{"compound": "Cd2(CN2)F2", "space_group": "P2/m", "method": "PBEsol, quasi-harmonic to first order", "mean linear thermal expansion at 300 K by PBEsol [10⁻⁶/K]": 11.7, "mean linear thermal expansion from 300 to 1000 K by PBEsol [10⁻⁶/K]": 12.8, "mean Grüneisen parameter at 300 K by PBEsol": 0.41}
{"compound": "potassium metavanadate (KVO3)", "space_group": "Cmcm", "measured": "KVO3 (Pbcm): band gap 3.1 eV (powder, 295 K, diffuse reflectance)", "method": "DFT-HSE06", "calculated least direct gap [eV]": 4.68}
{"compound": "Mg2Ir", "space_group": "I4/mmm", "method": "DFT-PBE", "density [g/cm³]": 7.87, "energy above competing phases [meV/atom]": 26, "cohesive energy [eV/atom]": 3.75, "states at Fermi level [per eV per atom]": 0.31}
{"compound": "YPt2B", "space_group": "P6222", "method": "DFT-r2SCAN", "volume [Å³ per atom]": 16.3}
{"compound": "LaCoSi2", "space_group": "Cmcm", "method": "DFT-r2SCAN", "formation energy [eV per atom]": -0.68}
{"compound": "Sm4MnNi3Si4", "space_group": "Pm", "method": "DFT (LDA)", "formation energy [eV per atom]": -0.71}
{"compound": "Li3Mn4O8", "space_group": "C2/m", "method": "r2SCAN+U", "formation energy [eV per atom]": -2.10}
{"compound": "VPt", "space_group": "Pm-3m", "method": "DFT-PBE", "net magnetic moment [μB per atom]": 1.11}
{"compound": "Lu(CN2)Cl", "space_group": "Fmmm", "method": "DFT-PBE", "net magnetic moment [μB per atom]": 0.00}
{"compound": "K2PdC2", "space_group": "P-3m1", "system": "start: HSE06", "method": "derived from G0W0 from HSE06", "widening of HSE06's gap by G0W0 [eV]": 0.60}
{"compound": "Pb2CdRuO6", "space_group": "C2/m", "method": "DFT-r2SCAN", "formation energy [eV per atom]": -1.16}
{"compound": "Na3LaBr6", "space_group": "C2", "method": "r2SCAN+rVV10", "volume [Å³ per atom]": 31.5}
{"compound": "Li3Hg", "space_group": "I4132", "measured": "Li3Hg (Fm-3m): volume 17.65 Å³/atom (diffraction)", "method": "DFT-r2SCAN", "volume [Å³ per atom]": 18.8}
{"compound": "CaFeVO4", "space_group": "Pnma", "method": "r2SCAN+U", "density [g/cm³]": 3.99}
{"compound": "LaUOF5", "space_group": "P-6m2", "method": "DFT-r2SCAN", "calculated band gap [eV]": 0.78}
{"compound": "KSnS2", "space_group": "C2/m", "method": "DFT-r2SCAN", "remark": "the magnetic order is undecided", "largest atomic moment [μB]": 0.09, "magnetisation [T]": 0.03, "size of the spin polarisation at Fermi level [%]": 61, "lead of parallel spins over the best other order [meV per magnetic atom]": 1}
{"compound": "NaBa2CuO4", "space_group": "I4/mmm", "system": "compare: mixture", "method": "DFT (LDA)", "volume in LDA [Å³ per atom]": 15.07, "formation energy in LDA [eV per atom]": -2.097}
{"compound": "Ta2Ni2Os", "space_group": "I4/mmm", "method": "DFT-r2SCAN", "formation energy [eV per atom]": -0.35}
{"compound": "LiBaMg", "space_group": "P4122", "method": "DFT-r2SCAN", "net magnetic moment [μB per atom]": 0.00}
{"compound": "Tl6ThI10", "space_group": "P-1", "method": "r2SCAN+rVV10", "calculated band gap [eV]": 2.74}
{"compound": "MnCuGe", "space_group": "Cmcm", "method": "DFT-r2SCAN", "net magnetic moment [μB per atom]": 0.00}
{"compound": "Bi3O4Br2", "space_group": "Cmmm", "method": "DFT-HSE06", "calculated least direct gap [eV]": 1.28}
{"compound": "MnPd3Al2", "space_group": "P-3m1", "method": "DFT-r2SCAN", "volume [Å³ per atom]": 14.5}
{"compound": "Mn2TiS6", "space_group": "P-3m1", "method": "r2SCAN+rVV10", "formation energy [eV per atom]": -1.04}